black orthorhombic cesium lead iodide (-1.6% uniaxial strain along [100]) was studied in DFT-HSE06 (remark: without LO-TO splitting), where its highest zone-center phonon frequency equals 115 cm⁻¹.
HfWMo2S8 in #5 was studied in DFT-HSE06, where its theoretical smallest direct gap equals 0.367 eV.
Within SCAN, MgY3N in #221 is found to have a density of states within about 0.2 eV of the Fermi level of 1.043 states/eV per atom.
SrNiAuGa in R3m was studied in HSE03, where its theoretical band gap equals 0.00 eV.
Within DFT-HSE06, Ti3Zn2Cd in #65 (on the lattice of Ti3Zn2Ga) is found to have a theoretical band gap of 0.00 eV.
Within PBEsol+SOC, Hf4AgZnN2 in #187 (remark: doubtful: it includes the strain energy of another functional's geometry) is found to have a formation energy of -1.02 eV per atom.
Within DFT-HSE06, KLiTlSb in #160 is found to have a theoretical smallest direct gap of 1.334 eV.
Within DFT-HSE06, CsCl-type TiCo is found to have a theoretical band gap of 0.00 eV. When it is measured, the band gap is 0 eV (a metal, no gap).
ZrTiSi in I4/mmm was studied in HSE03, where its density of states within about 0.2 eV of the Fermi level equals 0.802 states/eV per atom.
CdBe2S2Se in #21 was studied in DD-PBE0, where its theoretical band gap equals 2.33 eV.
Ir2Au in #227 (on the lattice of Ni2Au) was studied in DFT-HSE06, where its density of states within about 0.2 eV of the Fermi level equals 0.811 states/eV per atom.
In4GaP5 in #82 was studied in DFT-r2SCAN, where its mean electron effective mass equals 0.08 electron masses.
CdZn2Se3 in #156 (at 1.5 GPa) was studied in PET-OMat-S (machine-learned potential), where its lowest optical phonon at the zone centre (negative if imaginary) equals 36.14 cm⁻¹.
Within OFR2, WRuAg2 in Cmcm is found to have a formation energy of 0.50 eV per atom.
Within DFT-r2SCAN, Ir2NiGa in #123 (remark: without LO-TO splitting) is found to have a highest zone-center phonon frequency of 253 cm⁻¹.
Within DD-RSH-CAM, GaAlN2 in R-3m is found to have a theoretical band gap of 4.31 eV.
Ti2Sn in #139 was studied in MACE-MPA-0 (machine-learned potential), where its formation energy equals -0.32 eV per atom.
Within DFT-r2SCAN, V2Ni in #69 (+1% biaxial strain in the (010) plane) is found to have a theoretical band gap of 0.00 eV.
Within DFT-PBEsol, Y2TeSe3 in P-4m2 is found to have an elastic constant C33 of 144.5 GPa, an elastic constant C44 of 31.14 GPa, a Poisson's ratio (Hill average) of 0.319, a longitudinal speed of sound in a polycrystal of 4.346 km/s, a transverse speed of sound in a polycrystal of 2.241 km/s and an elastic Debye temperature of 260.4 K.
Within rVV10, bismuth selenobromide in #11 (on the lattice of BiTeBr) (remark: without LO-TO splitting) is found to have a highest zone-center phonon frequency of 160 cm⁻¹. Experiment gives BiSeBr (Pnma) a highest zone-centre phonon of 180 cm⁻¹ (film, Raman).
BeTe in F-43m (-0.75% uniaxial strain along [001]) was studied in TM, where its energy relative to the unstrained cell equals 0.296 meV/atom and its uniaxial stress, positive in tension equals -0.567 GPa.
NbCr3C4 in Pm-3m was studied in DFT-r2SCAN, where its net magnetic moment equals 0.80 μB per atom.
TiInSeS in #160 was studied in DFT-PBEsol, where its bulk modulus equals 48 GPa.
Within DFT-PBEsol, cesium titanium bromide in #225 (remark: without LO-TO splitting) is found to have a highest zone-center phonon frequency of 249 cm⁻¹.
PdInO2 in #194 was studied in DFT-PBEsol (remark: without LO-TO splitting), where its highest zone-center phonon frequency equals 666 cm⁻¹.
Within DFT (LDA), Mg2Cd3S3Te2 in R3m is found to have a volume of 27.3 Å³ per atom.
VNbMoP3 in #146 (-1.6% biaxial strain in the (0001) plane) was studied in DFT-r2SCAN, where its volume equals 14.3 Å³ per atom.
Al5P4Sb in #160 (+1% biaxial strain in the (0001) plane) was studied in DFT-HSE06, where its theoretical smallest direct gap equals 1.362 eV.
hafnium monoboride in #11 was studied in DFT-HSE06, where its volume equals 12.9 Å³ per atom.
Within AM05, PtPdCo2Ni2 in #44 is found to have a density of states within about 0.4 eV of the Fermi level of 1.422 states/eV per atom, a spin polarisation near the Fermi level of -71.01 % and a largest spin moment on one atom of 1.821 μB.
BaGeAs2O8 in #12 was studied in PBEsol+U, where its theoretical smallest direct gap equals 3.278 eV.
SrMnF6 in R-3m was studied in RS-DDH, where its theoretical band gap equals 6.98 eV.